Simulation summary

r2SCAN, for the best-conducting or the mean polarisation predicts that CaTaB4 (space group Pbam, no. 55) (remark: above a zero of ε1 at 0.74 eV that is too damped to count) has an energy of the lowest plasmon for the best-conducting or the mean polarisation of 18.72 eV.
PBEsol with the coupling to phonons predicts that ScTi2Al5 (space group I4/mmm, no. 139) has a Sommerfeld coefficient γ of 14.07 mJ/(mol K²).
r2SCAN meta-GGA predicts that MnFe2Ga3 (space group C2/m, no. 12) has a largest atomic moment of 3.30 μB, a magnetisation of 0.00 T, a size of the spin polarisation at Fermi level of 0.00 % and a lead of parallel spins over the best other order of -77 meV per magnetic atom.
derived from AMSET without the carriers' screening of phonons (r2SCAN's bands fitted to HSE06's, with spin-orbit coupling), and from the phonons' Boltzmann equation (r2SCAN+rVV10) gives ordered Mg0.75Hg0.25S (space group P-43m, no. 215) a peak figure of merit with electrons at 900 K for the lattice scaled from 300 K of 0.18.
G0W0@r2SCAN gives Sc3Te2S2 (space group C2/m) a lifetime of electrons at 2 eV by G0W0 of 2.2 fs, an inelastic mean free path of electrons at 2 eV by G0W0 of 0.4 nm, an inelastic mean free path of electrons at 5 eV by G0W0 of 0.7 nm, a lifetime of holes at 2 eV by G0W0 of 9.5 fs and an inelastic mean free path of holes at 2 eV by G0W0 of 3.08 nm.
PBEsol+DMFT at 600 K gives cubic SrFeO3 (double counting: following, bands: pbesol, kelvin: 600) a resistivity's change with a tenth of the assumed scattering rate of 5 %, a paramagnet's power factor at 600 K by DMFT of 0.0 μW/(cm K²) and a paramagnet's electronic thermal conductivity at 600 K by DMFT of 3.0 W/(m K).
When Mg0.25Zn0.75S (alloy, P63mc) is measured, the band gap is 3.95 eV (film, 300 K, optical transmission). HSE06 hybrid DFT gives ordered Mg0.25Zn0.75S (space group I-42m, no. 121) a calculated band gap of 3.56 eV.
DD-RSH-CAM with spin-orbit coupling predicts that AlSnF5 (space group Immm, no. 71) has a calculated excess of the least direct gap over the band gap by DD-RSH-CAM of 0.40 eV.
Ziman's formula (on r2SCAN's electron-phonon coupling, with PBEsol's spin-orbit correction) gives TiWB2 (space group Amm2, no. 38) a rise of the phonon-limited resistivity with temperature at 300 K in r2SCAN, with any correction for spin-orbit coupling of 0.460 % per K.
r2SCAN+rVV10 predicts that KBa2Bi2O7 (space group I4mm, no. 107) has a bulk modulus of 100 GPa.
r2SCAN+rVV10 predicts that YSc2Te (space group Cmcm, no. 63) has a bulk modulus of 68 GPa.
r2SCAN meta-GGA predicts that Y2B3 (space group Cmcm, no. 63) has a bulk modulus of 90 GPa.
r2SCAN meta-GGA gives NdGeH (space group Cmcm, no. 63) a formation energy of -0.85 eV per atom.
r2SCAN meta-GGA predicts that Y4PdCd (space group F-43m, no. 216) has a shear modulus of 27 GPa and a Young's modulus of 69 GPa.
r2SCAN meta-GGA gives Ta2Nb5W5 (space group C2/m, no. 12) a ratio of the second-greatest to the greatest of the three principal plasma energies of 0.79, a share of sunlight that a flat surface absorbs of 34 %, a transmittance of daylight through a film 200 nm thick of 0.00 %, a plasmonic quality −ε1/ε2 at 555 nm of 0.02, a reflectance at 555 nm of 55 % and a contrast of the reflectance between polarisations at 555 nm of 2 points.
r2SCAN meta-GGA gives Tc5Si3 (space group I4/mcm, no. 140) a formation energy of -0.43 eV per atom.
a model fitted to full electron-phonon transport (PBEsol, on bands fitted to HSE06's) gives wurtzite ZnS (space group P63mc) a best power factor with electrons, as a mean over directions, by a model fitted to full matrix elements of 4.4 μW/(cm K²).
r2SCAN, for one domain at 0 K gives Gd5Y3O12 (space group I212121) a size of the longitudinal piezoelectric coefficient d along c of 0.0 pC/N.
r2SCAN+rVV10 predicts that CuCd2GaTe4 (space group I-42m, no. 121) has a bulk modulus of 49 GPa.
r2SCAN meta-GGA gives Cd2MnTe3 (space group P3m1, no. 156) a magnetic moment of 0.00 μB per atom.
strained cells' stresses (r2SCAN) predicts that BeCdSi2P4 (space group I-4, no. 82) has a longitudinal modulus, as AMSET was given it of 165 GPa.
r2SCAN+rVV10 gives Rb4HfS4 (space group I-42m, no. 121) a density of 2.81 g/cm³, an energy above competing phases of 137 meV/atom and a cohesive energy of 3.95 eV/atom.
phonons at Γ and the response to a field (r2SCAN+U+rVV10) gives ilmenite-type TiSnO3 (space group R-3, no. 148) a static permittivity, as AMSET was given it of 21.2 and a polar phonon's effective energy of 73 meV.
r2SCAN+rVV10 gives AsPO5 (space group P212121, no. 19) (remark: without LO-TO splitting) a highest zone-center phonon of 1178 cm⁻¹.
Boltzmann equation in r2SCAN gives monoclinic Y2WO6 a share of the lattice thermal conductivity that is tunnelling between modes at 300 K by the Boltzmann equation in r2SCAN of 11.27 %, a ratio of the best direction's lattice thermal conductivity to the worst's at 300 K by the Boltzmann equation in r2SCAN of 1.39, a lattice thermal conductivity in its worst direction at 300 K by the Boltzmann equation in r2SCAN of 4.10 W/(m K), a mean width of the phonons, as a share of their frequency, at 300 K by the Boltzmann equation in r2SCAN of 1.93 % and a mean lattice thermal conductivity in r2SCAN at 300 K of 4.73 W/(m K).
r2SCAN's bands fitted to HSE06's (with spin-orbit coupling) predicts that Al2S3 (space group R-3c) has a band gap of the bands used, in HSE06 with spin-orbit coupling of 3.37 eV.
r2SCAN meta-GGA predicts that ordered ScCd0.75Zn0.25 (space group P4/mmm, no. 123) has a volume of 21.0 Å³ per atom.
r2SCAN meta-GGA gives LaHfN2 (space group R-3m, no. 166) a root-mean-square Fermi velocity of 7.57 10⁵ m/s, a plasma frequency along a of 5.62 eV, a plasma frequency along b of 5.62 eV and a plasma frequency along c of 4.56 eV.
r2SCAN meta-GGA predicts that InSn4Bi (space group C2/m, no. 12) has a magnetic moment of 0.00 μB per atom.
Measurements on Li2ZrO3 (C2/c) find a smallest direct gap of 5.5 eV (powder, UV-vis diffuse reflectance). HSE06 hybrid DFT predicts that Li2ZrO3 (space group C2/m, no. 12) has a calculated least direct gap of 5.85 eV.
r2SCAN+rVV10 predicts that HfZn3 (space group P63/mmc, no. 194) has a ratio of the second-greatest to the greatest of the three principal plasma energies of 1, a share of sunlight that a flat surface absorbs of 42 %, a transmittance of daylight through a film 10 nm thick of 25 %, a plasmonic quality −ε1/ε2 at 633 nm of 0.14, a reflectance at 633 nm of 57 % and a contrast of the reflectance between polarisations at 633 nm of 15 points.
r2SCAN meta-GGA gives ZrFe3Si2 (space group C2/m, no. 12) (spin polarization neglected) a density of 6.78 g/cm³, a cohesive energy of 5.08 eV/atom and a states at Fermi level of 1.096 per eV per atom.